First-principles data

Formula; Symmetry; experimental value; Functional; Remark; Result
cubic Ba2CrNbO6; Fm-3m; -; GGA-PBEsol; not the ground state; "Poisson's ratio (Hill) 0.245; longitudinal acoustic velocity (polycrystalline average) 6.867 km s⁻¹; shear sound speed (polycrystalline) 3.992 km s⁻¹; Debye temperature Θ_D from the average sound velocity 564.7 K"
cubic NaPb4B3N6; Im-3m; -; PET-OMAD-S (machine-learned potential); -; "Poisson's ratio (Hill) 0.230; longitudinal acoustic velocity (polycrystalline average) 4.346 km s⁻¹; shear sound speed (polycrystalline) 2.573 km s⁻¹; Debye temperature Θ_D from the average sound velocity 343.2 K"
cubic Fr2NiCl6; Fm-3m; -; GGA-PBEsol; -; "Poisson's ratio (Hill) 0.289; longitudinal acoustic velocity (polycrystalline average) 2.077 km s⁻¹; shear sound speed (polycrystalline) 1.132 km s⁻¹; Debye temperature Θ_D from the average sound velocity 120.8 K"
monoclinic Fe3Pt6MnNi2; C2/m; -; r²SCAN; not the ground state; "Poisson's ratio (Hill) 0.318; longitudinal acoustic velocity (polycrystalline average) 4.718 km s⁻¹; shear sound speed (polycrystalline) 2.438 km s⁻¹; Debye temperature Θ_D from the average sound velocity 338.2 K"
cubic BaIr2; P4_332; BaIr2 (Fd-3m): Debye temperature = 147 K (polycrystal, calorimetric, T³ term of the low-temperature heat capacity); GGA-PBEsol; -; "Poisson's ratio (Hill) 0.385; longitudinal acoustic velocity (polycrystalline average) 3.491 km s⁻¹; shear sound speed (polycrystalline) 1.509 km s⁻¹; Debye temperature Θ_D from the average sound velocity 173.7 K"
monoclinic ordered Hf0.5Zr0.5Se2; P2/m; -; r²SCAN+D3(BJ); doubtful; Poisson's ratio (Hill) 0.272
cubic SrPd4Ag; F-43m; -; HSE12s; -; Poisson's ratio (Hill) 0.369
cubic Hf3Pb; Pm-3m; -; optB88-vdW; -; "Poisson's ratio (Hill) 0.321; longitudinal acoustic velocity (polycrystalline average) 3.404 km s⁻¹; shear sound speed (polycrystalline) 1.749 km s⁻¹; Debye temperature Θ_D from the average sound velocity 206.3 K"
cubic Ba2ZrMnO6; Fm-3m; -; MACE-MPA-0 (machine-learned potential); not the ground state; "Poisson's ratio (Hill) 0.255; longitudinal acoustic velocity (polycrystalline average) 6.141 km s⁻¹; shear sound speed (polycrystalline) 3.523 km s⁻¹; Debye temperature Θ_D from the average sound velocity 485.7 K"
hexagonal Mn2Te3; P6_3/mcm; -; GGA-PBEsol; doubtful; Poisson's ratio (Hill) 0.166
orthorhombic FeCoPt2; Pmmm; -; GGA-PBEsol; -; "Poisson's ratio (Hill) 0.303; longitudinal acoustic velocity (polycrystalline average) 4.911 km s⁻¹; shear sound speed (polycrystalline) 2.611 km s⁻¹; Debye temperature Θ_D from the average sound velocity 367.6 K"
YRhCd4; F-43m; -; GGA-PBEsol; -; "Poisson's ratio (Hill) 0.291; longitudinal acoustic velocity (polycrystalline average) 4.231 km s⁻¹; shear sound speed (polycrystalline) 2.297 km s⁻¹; Debye temperature Θ_D from the average sound velocity 282.2 K"
cubic ordered RbMg0.5Cd0.5F3; Fm-3m; -; GGA-PBEsol; -; "Poisson's ratio (Hill) 0.287; longitudinal acoustic velocity (polycrystalline average) 4.886 km s⁻¹; shear sound speed (polycrystalline) 2.672 km s⁻¹; Debye temperature Θ_D from the average sound velocity 359.1 K"
SrAu4In; F-43m; -; BEEF-vdW; -; Poisson's ratio (Hill) 0.398
cubic Mg6Si2N; Fm-3m; -; GGA-PBEsol; -; "Poisson's ratio (Hill) 0.243; longitudinal acoustic velocity (polycrystalline average) 7.114 km s⁻¹; shear sound speed (polycrystalline) 4.143 km s⁻¹; Debye temperature Θ_D from the average sound velocity 534.7 K"
OsRuFe2P4; Pm; -; r²SCAN; -; "Poisson's ratio (Hill) 0.259; longitudinal acoustic velocity (polycrystalline average) 6.622 km s⁻¹; shear sound speed (polycrystalline) 3.776 km s⁻¹; Debye temperature Θ_D from the average sound velocity 540.2 K"
rock-salt LaTe; Fm-3m; Debye temperature = 175 K (NaCl type, calorimetric, from specific heat at helium temperatures); r²SCAN; -; "Poisson's ratio (Hill) 0.323; longitudinal acoustic velocity (polycrystalline average) 3.718 km s⁻¹; shear sound speed (polycrystalline) 1.903 km s⁻¹; Debye temperature Θ_D from the average sound velocity 195.4 K"
cubic TiMnPtAl; F-43m; -; GGA-PBEsol; -; "Poisson's ratio (Hill) 0.279; longitudinal acoustic velocity (polycrystalline average) 5.945 km s⁻¹; shear sound speed (polycrystalline) 3.291 km s⁻¹; Debye temperature Θ_D from the average sound velocity 459.8 K"
cubic Sr2ZnSeO6; Fm-3m; -; MACE-MPA-0 (machine-learned potential); -; "Poisson's ratio (Hill) 0.267; longitudinal acoustic velocity (polycrystalline average) 6.289 km s⁻¹; shear sound speed (polycrystalline) 3.546 km s⁻¹; Debye temperature Θ_D from the average sound velocity 510.3 K"
cubic zinc selenide; Fm-3m; ZnSe (F-43m): Poisson's ratio = 0.28 (polycrystal, CVD), longitudinal speed of sound = 4.37 km/s, transverse speed of sound = 2.46 km/s, Debye temperature = 278.5 K (from elastic constants, ultrasonic elastic constants at low temperature); GGA-PBEsol; -; "Poisson's ratio (Hill) 0.297; longitudinal acoustic velocity (polycrystalline average) 4.522 km s⁻¹; shear sound speed (polycrystalline) 2.430 km s⁻¹; Debye temperature Θ_D from the average sound velocity 306.5 K"
cubic Nb6CoRh; Pm-3; -; r²SCAN; -; "Poisson's ratio (Hill) 0.309; longitudinal acoustic velocity (polycrystalline average) 6.044 km s⁻¹; shear sound speed (polycrystalline) 3.176 km s⁻¹; Debye temperature Θ_D from the average sound velocity 414.4 K"
monoclinic KScTeS; C2/m; -; MACE-MPA-0 (machine-learned potential); -; "Poisson's ratio (Hill) 0.267; longitudinal acoustic velocity (polycrystalline average) 3.917 km s⁻¹; shear sound speed (polycrystalline) 2.208 km s⁻¹; Debye temperature Θ_D from the average sound velocity 238.7 K"
Ti5Cu3; Im-3m; -; GGA-PBEsol; -; "Poisson's ratio (Hill) 0.415; longitudinal acoustic velocity (polycrystalline average) 5.215 km s⁻¹; shear sound speed (polycrystalline) 1.991 km s⁻¹; Debye temperature Θ_D from the average sound velocity 276.3 K"
cubic Ba2LaFeO6; Fm-3m; -; r²SCAN; not the ground state; "Poisson's ratio (Hill) 0.312; longitudinal acoustic velocity (polycrystalline average) 5.803 km s⁻¹; shear sound speed (polycrystalline) 3.036 km s⁻¹; Debye temperature Θ_D from the average sound velocity 412.0 K"